Al2Ga2N5Sc in R3m, -1% biaxial strain parallel to (0001)
functional: HSE12
calculated energy gap: 4.28 eV

LaPRh in I4_1md, uniaxially strained by -2.4% along [110], zero transverse strain
functional: HSE06
calculated energy gap: 0.00 eV
experimental value: unstrained LaPRh (I41md): band gap 0 eV (a metal, no gap)

AgCuAl2Se4 in I-42m
functional: LDA
calculated energy gap: 0.43 eV

lithium azide (LiN3) in R-3m
functional: r2SCAN
calculated energy gap: 4.02 eV

AlAs6Ga2In3 in P3m1
functional: HSE12s
calculated energy gap: 0.81 eV

ZnAl2O4 spinel in Fd-3m, -1.5% biaxial strain in the (001) plane, other dimensions held
functional: DD-PBE0
calculated energy gap: 7.43 eV

L12 InNi3
functional: HSE06
calculated energy gap: 0.00 eV
experimental value: InNi3 (P63/mmc): band gap 0 eV (a metal, no gap)

Nb4C2SnS in P-6m2
functional: HSE12+SOC
calculated energy gap: 0.00 eV

Hg2Mg4S3Se3 in P3m1
functional: evGW0@PBEsol
calculated energy gap: 1.73 eV

SnZn3 in R-3m
functional: PBEsol
calculated energy gap: 0.00 eV

Nb5Fe in P4/mmm
functional: r2SCAN+SOC
calculated energy gap: 0.00 eV

silver aluminium selenide (AgAlSe2) in P-4m2, +1.2% biaxial strain parallel to (001)
functional: M06-SX
calculated energy gap: 1.97 eV
experimental value: unstrained AgAlSe2 (I-42d): band gap 2.7 eV (powder, diffuse reflectance)

Ti4NiCu in P4/mmm
functional: HISS
calculated energy gap: 0.00 eV

Co2Fe in C2/c, +1.2% uniaxial deformation along [010]
functional: r2SCAN
calculated energy gap: 0.00 eV

AlCu2O2ScTe2 in P4mm
functional: PBEsol+SOC
calculated energy gap: 0.00 eV

Ba10InGa in I4/mmm
functional: HSE12s
calculated energy gap: 0.00 eV